Simulation summary

CO₂-III
functional: optB88-vdW
volume: 13.7 Å³ per atom
lab value: CO2 (Pa-3): volume = 14.82 Å³/atom (150 K, diffraction)

CsK₂MnO₄ (cesium potassium manganese oxide) (I4̄2m)
functional: optB86b-vdW+U+SOC
largest spin moment on one atom: 1.923 μB
largest orbital moment on one atom, in size: 0.029 μB

ordered Si₀.₅Ge₁.₅N₂O (P1), biaxially strained by +4.5% in the (001) plane, cell otherwise fixed
functional: r2SCAN
computed band gap: 2.95 eV

W₂N₃Br₃ (Pm), using the W₂N₃I₃ cell parameters
functional: r2SCAN+rVV10
density of states within about 0.2 eV of the Fermi level: 0.389 states/eV per atom

BaPbNCl (Pmm2), at 4.5 GPa
functional: MACE-MPA-0 (machine-learned potential)
volume: 25.6 Å³ per atom

1T-MnTe2 (P-3m1)
functional: LDA
elastic constant C12: 21.29 GPa
elastic constant C13: 31.35 GPa
elastic constant C33: 58.08 GPa
elastic constant C44: 25.80 GPa
largest spin moment on one atom: 2.260 μB
magnetocrystalline anisotropy (positive for an easy axis): 0.177 meV/atom
lab value: MnTe2 (pyrite, Pa-3): ordered moment = 5 μB (for Mn)

ordered AlP₀.₄As₀.₆ (I4̄m2)
functional: PBEsol
lowest optical phonon at the zone centre (negative if imaginary): 74.19 cm⁻¹
mean electronic relative permittivity: 9.070
long-wavelength refractive index (mean over directions): 3.012

ordered Zn₀.₇₅Hg₀.₂₅S₀.₇₅Te₀.₁₂₅Se₀.₁₂₅ (Imm2), biaxial ε_∥ = +0.8%, (001) plane
functional: PBEsol
hole mass (harmonic mean over directions): 0.225 m_e
energy relative to the unstrained cell: 0.548 meV/atom
mean in-plane stress, positive in tension: 0.562 GPa

HfCo4Zn2Ge (P4/mmm)
functional: PBEsol
lowest optical phonon at the zone centre (negative if imaginary): 135.0 cm⁻¹

ScKSSe (R3m)
functional: MS2
computed smallest direct gap: 2.617 eV

intermetallic CrFePt₂ (Pmmn)
functional: PBEsol
remark: doubtful
volume: 13.3 Å³ per atom

intermetallic Ti₂W₃Ni (C2), P = 8 GPa
functional: PET-OMat-S (machine-learned potential)
volume: 15.0 Å³ per atom